DFT results

When CrTaO4 [P2/m] is calculated with r2SCAN+U, the theoretical Eg^dir is 1.70 eV. As measured, CrTaO4 (alloy, P42/mnm) has a band gap of 2.82 eV (UV-vis diffuse reflectance).
When SnPtS [Pbca, orthorhombic] (temperature: 300) is calculated with Boltzmann equation in PET-MAD, on a structure that the potential relaxed and DFT didn't, the direction-averaged lattice thermal conductivity at 300 K from the phonon BTE with a machine-learning interatomic potential is 13.91 W/mK, the maximum directional lattice thermal conductivity κ_lat at T = 300 K (BTE with MLIP force constants) is 17.33 W/mK, the MLIP-BTE phonon thermal conductivity at 300 K, minimised over all directions is 9.28 W/mK, the max/min LTC anisotropy at 300 K (MLIP-BTE) is 1.87, the isotopically pure mean κL at 300 K (MLIP, BTE) is 14.47 W/mK and the average phonon broadening relative to mode frequency at 300 K from the BTE with a machine-learning force field is 0.34 %.
When HgFe2O4 [Fd-3m] (temperature: 300, grain: 50) is calculated with Boltzmann equation in PET-OMat, on a structure that the potential relaxed and DFT didn't (remark: without scattering by spins), the direction-averaged lattice thermal conductivity at 300 K from the phonon BTE with a machine-learning interatomic potential is 3.25 W/mK, the maximum directional lattice thermal conductivity κ_lat at T = 300 K (BTE with MLIP force constants) is 3.25 W/mK, the MLIP-BTE phonon thermal conductivity at 300 K, minimised over all directions is 3.25 W/mK, the max/min LTC anisotropy at 300 K (MLIP-BTE) is 1.00, the isotopically pure mean κL at 300 K (MLIP, BTE) is 3.26 W/mK and the BTE-calculated a-axis lattice thermal conductivity κL at T = 300 K using a machine learning potential (MLP) is 3.25 W/mK.
When CaLuHf2N4 [P2/m] is calculated with r2SCAN, for the best-conducting or the mean polarisation, the lowest plasmon energy (best-conducting or mean polarization) is 1.87 eV.
When NbTi3N4 [Pm-3m, cubic] is calculated with DFT-r2SCAN, the r2SCAN electron-phonon resistivity at 300 K in the lowest-resistivity direction, including any SOC correction is 25.77 uOhm cm.
We ran DFT-r2SCAN on a Ni4Co3Si13As(41-50) slab [R3, rhombohedral] (spin polarisation off) and found that its E_surf is 1.49 J/m^2.
We ran a learned potential, harmonic, on a structure that the potential relaxed and DFT didn't on ZnCd11La [C2/m, monoclinic] (element: La) and found that its MLIP-predicted lowest ω_opt(Γ) (< 0 if imaginary) is 33 cm-1, its highest Γ-point phonon frequency without LO-TO splitting (machine-learning potential) is 190 cm-1, its lowest phonon frequency at cell-doubling wavevectors from a machine-learning potential (negative if imaginary) is 32 cm-1, its MLIP minimum phonon frequency ω_min (negative if imaginary, otherwise 0) is 0 cm-1, its maximum phonon frequency (machine-learning potential) is 204 cm-1 and its average phonon frequency from a machine-learning interatomic potential is 93 cm-1.
When TiCoN2 [I-42d, tetragonal] is calculated with DFT-HSE06, the theoretical Eg^dir is 2.34 eV.
When SiO2 [Cc, monoclinic] is calculated with DFT-r2SCAN, the dh is 0.7 pC/N and the largest shear piezoelectric strain constant is 4.3 pC/N.
We ran DFT-r2SCAN on the (100) surface of GeSi11C12 [P-4m2] (remark: may be polar) and found that its E_surf is 3.14 J/m^2.
We ran DFT-HSE06 on AgMgP [P-43m, cubic] and found that its theoretical Eg^dir is 0.60 eV.
We ran DFT-r2SCAN on CdSiSe2S [C2221] and found that its bulk modulus B is 29 GPa.
We ran Boltzmann equation in r2SCAN, with Pt's mass set to 106.4 on Lu2Pt2O7 [Fd-3m] (temperature: 300, mass of: Pt, mass: 106.4) and found that its wave-like tunneling fraction of the lattice thermal conductivity at 300 K from the Boltzmann transport equation in r2SCAN with the mass of one element altered is 3.00 %, its Γ_4ph/Γ_total of heat-carrying phonons at 300 K (r2SCAN, BTE, mass of one element changed) is 5.0 %, its mean free path above which phonons carry half of the heat at 300 K (Boltzmann transport equation, r²SCAN, altered mass for one element) is 258.2 nm, its r2SCAN phonon thermal conductivity in the a direction at 300 K from Boltzmann transport theory with one element's mass artificially altered is 12.81 W/mK, its κl,b (300 K, BTE, r2SCAN, mass substitution on one element) is 12.81 W/mK and its r²SCAN Boltzmann transport lattice thermal conductivity κ_lat along c at 300 K with an artificial mass for one element is 12.81 W/mK.
When orthorhombic RuTe2 (gap: HSE06, wavelength: 365, period: 100, width: 30, height: 150) is calculated with an index that was given by hand (remark: with an index that was given by hand), the 365 nm extinction ratio as a wire-grid polarizer is 61.6 dB, the wire-grid polarizer transmittance at 365 nm is 58 %, the refractive index n of the film at 365 nm is 3.97 and the extinction coefficient k of the film at 365 nm is 2.40.
We ran DFT-r2SCAN on BaSr3In6Ga2Ge15 [R3] (temperature: 300) and found that its LTC in the direction of easiest heat flow at 300 K from the phonon Boltzmann equation at the r2SCAN level is 0.29 W/mK, its Tr(κL)/3 of the isotopically pure material at 300 K (BTE, r2SCAN functional) is 0.29 W/mK, its relative weight of four-phonon processes in the scattering of heat-conducting phonons at 300 K (r2SCAN Boltzmann transport) is 17.4 %, its phonon mean-free-path at a normalised accumulated thermal conductivity of 0.5 at 300 K (Peierls–Boltzmann equation, r²SCAN) is 2.0 nm, its r2SCAN phonon thermal conductivity in the a direction at 300 K from Boltzmann transport theory is 0.29 W/mK and its r2SCAN lattice thermal conductivity κL in the b direction at 300 K from the phonon Boltzmann equation is 0.29 W/mK.
We ran Boltzmann equation in r2SCAN on Be2SiON2 [I-4m2, tetragonal] (temperature: 300, grain: 20) and found that its Tr(κL)/3 at 300 K from DFT (r2SCAN) and the Boltzmann transport equation is 210.83 W/mK, its lattice contribution to the thermal conductivity along the least conducting axis at 300 K, calculated by solving the BTE with the r²SCAN functional is 107.96 W/mK, its ratio of maximum to minimum directional lattice thermal conductivity at 300 K from the Boltzmann transport equation with the r2SCAN functional is 2.43, its ⟨Γ/ω⟩ (phonon BTE, r2SCAN, 300 K) is 0.17 %, its ratio of coherence conductivity κc to total lattice thermal conductivity κL at 300 K (BTE with the r2SCAN functional) is 0.07 % and its average lattice thermal conductivity at 300 K for a grain size of 20 nm (r2SCAN) is 36.4 W/mK.
When SnRhZr [F-43m, cubic] is calculated with linear response in r2SCAN, the electron-phonon interaction constant λ is 1.13.
When antifluorite Na2O (temperature: 300) is calculated with DFT-r2SCAN, the LTC in the direction of easiest heat flow at 300 K from the phonon Boltzmann equation at the r2SCAN level is 9.94 W/mK, the Tr(κL)/3 of the isotopically pure material at 300 K (BTE, r2SCAN functional) is 9.95 W/mK, the relative weight of four-phonon processes in the scattering of heat-conducting phonons at 300 K (r2SCAN Boltzmann transport) is 12.0 %, the phonon mean-free-path at a normalised accumulated thermal conductivity of 0.5 at 300 K (Peierls–Boltzmann equation, r²SCAN) is 18.2 nm, the r2SCAN phonon thermal conductivity in the a direction at 300 K from Boltzmann transport theory is 9.94 W/mK and the r2SCAN lattice thermal conductivity κL in the b direction at 300 K from the phonon Boltzmann equation is 9.94 W/mK.
We ran DFT-r2SCAN on Ga2Ni4Hf4SbAs [Pm, monoclinic] and found that its crystal density is 11.24 g cm⁻³, its energy relative to competing phases is 105 meV atom⁻¹, its crystal binding energy relative to isolated atoms is 5.25 eV/atom and its density of states at the Fermi level is 0.26 per eV per atom.
When Rb2Bi [Pnma] is calculated with DFT-r2SCAN, the crystal density is 4.54 g cm⁻³, the energy relative to competing phases is -1 meV atom⁻¹, the crystal binding energy relative to isolated atoms is 1.74 eV/atom and the density of states at the Fermi level is 0.04 per eV per atom.
We ran DFT-r2SCAN on MgSiO3 orthopyroxene and found that its phonon mean-free-path at a normalised accumulated thermal conductivity of 0.5 at 600 K (Peierls–Boltzmann equation, r²SCAN) is 10.7 nm and its relative weight of four-phonon processes in the scattering of heat-conducting phonons at 600 K (r2SCAN Boltzmann transport) is 14.0 %.
We ran DFT-PBEsol on BiTl2 [P-3m1, trigonal] and found that its theoretical band-gap energy is 0.00 eV.
We ran DFT-r2SCAN on an IrGaPtSiS2(20-1) slab [P21, monoclinic] and found that its E_surf is 1.07 J/m^2.
We ran Boltzmann equation in the hybrid HSE06 on ScRhB2O6 [R-3, rhombohedral] (temperature: 300) and found that its Tr(κph)/3 at 300 K at the HSE06 level is 27.9 W/mK, its HSE06 Boltzmann-transport lattice thermal conductivity κl along the poorest-conducting direction at 300 K is 21.10 W/mK, its κph anisotropy ratio (max/min, 300 K, HSE06-BTE) is 1.48, its mean relative phonon linewidth at 300 K (BTE, HSE06) is 0.78 % and its relative coherence contribution to the lattice thermal conductivity at 300 K (BTE, HSE06) is 0.99 %.